First-principles data

Task: estimate the r²SCAN+rVV10 result for Th3P4-type Th3Sb4.
Answer: energy of formation -1.11 eV/atom

Q: What does r2SCAN meta-GGA give for roquesite (copper indium disulfide)?
A: The density is 4.76 g/cm³, the energy above competing phases is -43 meV/atom and the cohesive energy is 3.68 eV/atom.
Experiment gives CuInS2 (I-42d) a density of 4.8 g/cm³ (roquesite, calculated from X-ray cell).

Q: What does HSE06 hybrid DFT give for alpha-manganous sulfide?
A: The calculated least direct gap is 3.42 eV.

Q: What does r²SCAN+rVV10 give for diindium trisulfide (In2S3) (I4_1md)?
A: The bulk modulus is 21 GPa.
When In2S3 (I41/amd) is measured, the bulk modulus is 63 GPa (powder, high-pressure X-ray diffraction).

Task: estimate the r2SCAN meta-GGA result for LiBeAs (P4/nmm).
Answer: volume 14.4 Å³/atom
When it is measured, the volume is 14.57 Å³/atom (diffraction).

Q: What does DD-r²SCANH with spin-orbit coupling give for melilite-type ZnBa2Ge2O7?
A: The calculated band gap is 6.78 eV.

Task: estimate the HSE06 hybrid DFT result for ZnCu2GeTe2Se2 (C2).
Answer: calculated band gap 0.71 eV

Q: What does DFT (PBEsol) give for a L12 Zn3Nb(111) slab (Pm-3m)?
A: The surface energy is 2.14 J/m2.

Task: estimate the B3LYP result for Al26InP27 (F-43m).
Answer: volume 21.2 Å³/atom

Task: estimate the HSE06 hybrid DFT result for clinokurchatovite MgCaB2O5.
Answer: calculated least direct gap 7.36 eV

Task: estimate the r2SCAN meta-GGA result for an InBe2Zr2(110) slab (P4/mbm).
Answer: surface energy 2.04 J/m2

Q: What does r2SCAN meta-GGA give for Rh8MnSr7Te8O48 (C2)?
A: The volume is 13.8 Å³/atom.